compound & space group & case & theory & result & measured \\
\hline
Au$_{3}$In$_{2}$Sb$_{5}$ & R3m, #160 & - & HSE06 & electronic density of states near the Fermi level (within about 0.2 eV) 0.446 states/eV per atom & - \\
NiSc$_{2}$InMg & Cmcm, #63 & - & LDA & calculated bandgap energy 0.00 eV & - \\
AgRb$_{4}$H$_{5}$ & R$\bar{3}$m, #166 & - & r2SCAN-L & calculated direct gap E$_{g}$,dir 1.748 eV & - \\
Ga$_{2}$Al$_{3}$PAs$_{4}$ & Imm2, #44 & at a pressure of 2 GPa & HSE12 & cell volume per atom 21.8 Å³ per atom & - \\
ZnAg$_{2}$Sr & R$\bar{3}$m, #166 & - & MACE-MPA-0 (machine-learned potential) & Hill-averaged shear modulus G$_{H}$ 18.14 GPa; polycrystalline Young's modulus (Hill) 46.54 GPa; elastic tensor component C$_{11}$ 77.71 GPa; elastic tensor component C$_{12}$ 33.17 GPa; elastic tensor component C$_{13}$ 18.14 GPa; elastic tensor component C$_{33}$ 44.89 GPa & - \\
SnHf$_{2}$C MAX phase & - & - & SevenNet-0 (machine-learned potential) & lowest Γ-point phonon frequency excluding acoustic modes (imaginary reported as negative) 36.28 1/cm & - \\
Ti$_{6}$O & P$\bar{3}$1m, #162 & -2% strain applied along the [11$\bar{2}$0] axis & CHGNet 0.3.0 (machine-learned potential) & cell volume per atom 15.5 Å³ per atom & unstrained Ti6O (P-31m): volume = 15.43 Å³/atom (diffraction) \\
AlAuS$_{2}$ & I$\bar{4}$2d, #122 & - & mBEEF & formation enthalpy -0.69 eV/atom & - \\